YSc2Au3 [P4/mmm]
functional: PET-OMat-S (machine-learned potential)
lowest optical phonon at the zone centre (negative if imaginary): 45.36 cm⁻¹

ordered GaP0.5As0.5 [P2_1/m, monoclinic]
functional: HSE
calculated smallest direct gap: 1.129 eV
measured: GaP0.5As0.5 (alloy, F-43m): smallest direct gap 2.04 eV (polycrystal, 1e+17 carriers per cm³, 300 K, electroreflectance)

ordered Ba0.2Sr0.8Te [C2/m, monoclinic]
functional: GGA-PBEsol
mean electronic relative permittivity: 6.241
long-wavelength refractive index (mean over directions): 2.498

IrRu2 [I4/mmm]
functional: MS2
volume: 13.6 Å³ per atom

rock-salt AlP [Fm-3m]
functional: r²SCAN
lattice constant a: 5.045 Å
density: 2.997 g/cm³
mean distance to the nearest neighbour: 2.523 Å
mean distance from P to its 6 nearest neighbours: 2.523 Å
measured: AlP (zincblende, F-43m): density 2.38 g/cm³

Cs2Cu2SSe [Amm2]
functional: TASK
remark: doubtful
hole mass (harmonic mean over directions): 0.691 m_e

ordered Sr2TeBr0.5Cl1.5 [Cm, monoclinic]
functional: HSE06+D3(BJ)
transverse speed of sound in a polycrystal: 2.015 km/s
elastic Debye temperature: 212.6 K

InAl5AsSb5 [P3m1], +3% biaxial strain in the (11-20) plane
functional: PET-MAD-S 1.6 (machine-learned potential)
remark: without LO-TO splitting
top optical phonon: 335 cm⁻¹

Ag1 Ru2 W1 [Ama2, orthorhombic], in the WRu2Ir lattice
functional: GGA-PBEsol
density of states within about 0.2 eV of the Fermi level: 0.754 states/eV per atom

ordered ZnS0.8Te0.2 [I-4m2, tetragonal]
functional: HSE
remark: doubtful: it includes the strain energy of another functional's geometry
energy of formation: -0.86 eV per atom

K1 Rb1 Se1 [Pnma, orthorhombic]
functional: GGA-PBEsol
hole mass (harmonic mean over directions): 1.424 m_e
shear modulus (Hill average): 8.94 GPa
Young's modulus (Hill average): 22.94 GPa
highest zone-centre vibration of the computed cell: 146.5 cm⁻¹
Poisson's ratio (Hill average): 0.283
longitudinal speed of sound in a polycrystal: 3.033 km/s

Al1 Pt1 Ta1 [I4mm, tetragonal]
functional: PET-OMat-S (machine-learned potential)
elastic constant C44: 120.1 GPa
Poisson's ratio (Hill average): 0.316
longitudinal speed of sound in a polycrystal: 4.597 km/s
transverse speed of sound in a polycrystal: 2.383 km/s
elastic Debye temperature: 316.4 K

hexagonal CsMgCl3 [P6_3/mmc, hexagonal]
functional: GGA-PBEsol
volume: 27.6 Å³ per atom

CaNi2As2 [I4/mmm]
functional: SCAN
calculated band gap: 0.00 eV
measured: band gap 0 eV (a metal, no gap)

ordered Ru3Zn2Si0.5Ge0.5 [C2/m, monoclinic]
functional: r²SCAN
density: 10.12 g/cm³
mean distance to the nearest neighbour: 2.514 Å
lattice constant a: 8.452 Å
lattice constant b: 5.909 Å
lattice constant c: 6.703 Å
β of the conventional cell: 108.3 °

In1 Pd6 Ta1 [P4/mmm, tetragonal]
functional: LDA
density of states within about 0.2 eV of the Fermi level: 0.129 states/eV per atom

Ag1 Hg2 In1 Se4 [Cm, monoclinic]
functional: HISS+SOC
volume: 28.2 Å³ per atom

Nb2 Ru1 [P-3m1, trigonal], pressure: 8 GPa
functional: PET-OMAD-S (machine-learned potential)
remark: without LO-TO splitting
top optical phonon: 249 cm⁻¹

Ag2 La1 Si2 Sr1 [P-3m1, trigonal]
functional: GGA-PBEsol
volume: 23.5 Å³ per atom

MgZn2O3 [I4/mmm], -0.8% biaxial strain in the (001) plane
functional: r²SCAN
energy relative to the unstrained cell: 1.118 meV/atom
mean in-plane stress, positive in tension: -2.305 GPa

Sb4Se3 [Pnma], at 1.5 GPa
functional: r2SCAN+D3(BJ)
lattice constant a: 9.338 Å
lattice constant b: 8.345 Å
lattice constant c: 10.69 Å
density: 5.774 g/cm³
mean distance to the nearest neighbour: 2.587 Å
shortest distance from Sb to its first shell of neighbours: 2.560 Å

Mg2 Pb1 Sb4 Si1 [I-4, tetragonal], ε_biax = +1.6% in the (001) plane
functional: LDA
remark: doubtful: the gap is so narrow that the bands may be crossed or inverted
calculated smallest direct gap: 0.096 eV

ordered AuAlSe0.5S1.5 [Cm, monoclinic]
functional: HSE
calculated smallest direct gap: 3.196 eV

Se1 Te1 Ti1 [P-3m1, trigonal]
functional: r2SCAN+D3(BJ)
density of states within about 0.2 eV of the Fermi level: 0.410 states/eV per atom